Computed values

compound  symmetry  system  method  remark  result  experimental value
monoclinic CaSr₂Ba₃F₆  No. 12  -  SevenNet-l3i5 (machine-learned potential)  doubtful: it relaxed to a cell whose proportions differ from the given one's by over 8%  V/N 29.3 Å³/atom  -
ScPt6Cu  P4/mmm  -  PET-OMat-S (machine-learned potential)  -  V/N 15.4 Å³/atom  -
spinel magnesium orthosilicate  -  -  r²SCAN  -  enthalpy of formation -3.08 eV/atom  formation enthalpy = -512 kcal/mol (spinel, 298 K)
tetragonal ZnHg₄S₅  No. 119  uniaxial strain ∥ [100]: +1%  r2SCAN+D3(BJ)  -  E(ε) − E(0) 0.360 meV/atom; axial stress under uniaxial loading (tensile positive) 0.478 GPa  -
BiSCl  P3m1  on the lattice of BiSBr  RS-DDH+SOC  -  theoretical lowest direct band-gap energy E_dir 2.074 eV  unstrained BiSCl (SbSI type, Pnma): band gap = 1.89 eV
monoclinic AuNi₄  No. 12  cell parameters taken from Pt₄Au  PBEsol+SOC  -  net spin moment 0.56 Bohr magnetons per atom  -
diamond cubic tin  -  -  PET-MAD-S 1.6 (machine-learned potential)  -  Tr(κ_L)/3 at 300 K 17.43 W/(m K); Tr(κ_L)/3 at 300 K with zero isotopic mass variance 18.43 W/(m K)  Sn (I41/amd): thermal conductivity = 62.3 W/(m K) (273 K)
Be5Se2Te3  I-4m2  -  r²SCAN  -  lowest q = 0 optical phonon frequency ν_opt (minus sign if imaginary) 71.61 cm-1; average high-frequency dielectric constant 6.422; zero-frequency electronic refractive index (directional average) 2.534; linear birefringence (e-ray index minus o-ray index) -0.005  -
Nb2W2MoC5  P3m1  -  PET-OMat-S (machine-learned potential)  -  V/N 11.0 Å³/atom  -
rhombohedral Li₃RuLa₂  No. 166  -  SevenNet-0 (machine-learned potential)  doubtful: the cell is unstable against strain in DFT  elastic stiffness c44 18.23 GPa; ν (Hill average) 0.389  -
monoclinic Sn₂Mg₂P₃As  No. 5  under biaxial strain of +0.75% in the (001) plane  HSE06  -  V/N 25.8 Å³/atom  -
CoTe2  Pa-3  -  r²SCAN  -  theoretical E_gap 0.00 eV  CoTe2 (Pnnm): band gap = 0 eV (a metal, no gap)
rhombohedral AlV₃NbTa  No. 160  -  r²SCAN  -  theoretical E_gap 0.00 eV  -
trigonal Zn₅Cd₃S₅Se₃  No. 156  -  GAM  -  average high-frequency dielectric constant 5.819; zero-frequency electronic refractive index (directional average) 2.412  -
BaZnGe3  I4mm  -  r²SCAN  -  ρ(300 K) 20.0 μΩ cm  -
tetragonal Al₄PAs₂Sb  No. 115  -  LDA  -  theoretical lowest direct band-gap energy E_dir 0.943 eV  -